DFT results

BiSbTe₃, Sn_Sb center in a sheet, 1/4 substitution
functional: hybrid DFT (HSE06)
remark: doubtful
work function: 5.1 eV

ordered Ta₀.₅Nb₀.₅As₀.₅P₀.₅ (100) (Imm2), 8.4 Å thick film
functional: DFT (PBE)
work function: 4.8 eV

LiMgAs (100) (P4/nmm), 5.9 Å thick film
functional: rev-vdW-DF2
work function: 4.1 eV

Hf2Ti3N5 (Immm), (001) surface, 15.3 Å film
functional: DFT (PBE)
work function: 2.9 eV

Ta₂S₅ (010) (Pmmn), 21.9 Å thick film
functional: PW91
work function: 5.3 eV

Fe4CoPt5 (P4/mmm), (110) surface, 3.8 Å film
functional: DFT (PBEsol)
work function: 5.2 eV

Al (111), 20.9 Å thick film
functional: MS2
work function: 4.0 eV
observed: work function 4.25 eV (single crystal, (111) face, clean surface)

Li₂ZnGe (110) (F4̄3m), 4.3 Å thick film
functional: DFT (PBEsol)
work function: 3.2 eV

Cu2Sb-type MnAlGe (100), 9.6 Å thick film
functional: optB86b-vdW
work function: 4.7 eV

TaNbP2 (Imm2), (100) surface, 5.0 Å film
functional: DFT (PBE)
work function: 4.5 eV

CoPtSi₂ (100) (Pmn2₁), 5.1 Å thick film
functional: DFT (PBEsol)
work function: 4.9 eV

ordered Ta₀.₅Nb₀.₅Sb (010) (Imm2), 7.5 Å thick film
functional: DFT (PBE)
work function: 4.5 eV

B33 ZrNi (010), 20.0 Å thick film
functional: DFT (PBE)
work function: 3.6 eV

hcp Ti (112̄0), 8.7 Å thick film
functional: DFT (PBE)
work function: 3.2 eV
observed: Ti (P63/mmc): work function 4.33 eV

SrAg2As2 (P4/nmm), (100) surface, 6.6 Å film
functional: revPBE+D3(BJ)
work function: 4.1 eV

HfZrTaSe6, neutral Se vacancy (next to 1 Hf and 2 Zr) in a sheet, 27-atom cell
functional: DFT (r2SCAN)
remark: doubtful
work function: 5.0 eV

Ru₂ZnSi (110) (P4/mmm), 4.1 Å thick film
functional: DFT (PBEsol)
work function: 4.8 eV

TiN (110), 9.0 Å thick film
functional: DFT (PBE)
work function: 3.1 eV
observed: TiN (Fm-3m): work function 3.74 eV (approximate value)

epsilon-Cu3Sb (Pmmn), (100) surface, 8.6 Å film
functional: DFT (PBE)
work function: 4.3 eV

ordered PtGe₀.₅Si₀.₅ (010) (P2₁/m), 7.3 Å thick film
functional: optB88-vdW
work function: 4.9 eV

Li (110) (Fm3̄m), 6.1 Å thick film
functional: DFT (PBEsol)
work function: 3.0 eV
observed: Li (bcc, Im-3m): work function 2.9 eV (polycrystal, field emission)

HfTi₂N₃ (110) (I4/mmm), 6.5 Å thick film
functional: DFT (PBEsol)
work function: 2.7 eV

C49 TiSi₂ (001), 5.3 Å thick film
functional: DFT (r2SCAN)
work function: 4.5 eV
observed: TiSi2 (Fddd): work function 4.1 eV

FeCo₅ (112̄0) (P6̄m2), 4.9 Å thick film
functional: DFT (r2SCAN)
work function: 4.5 eV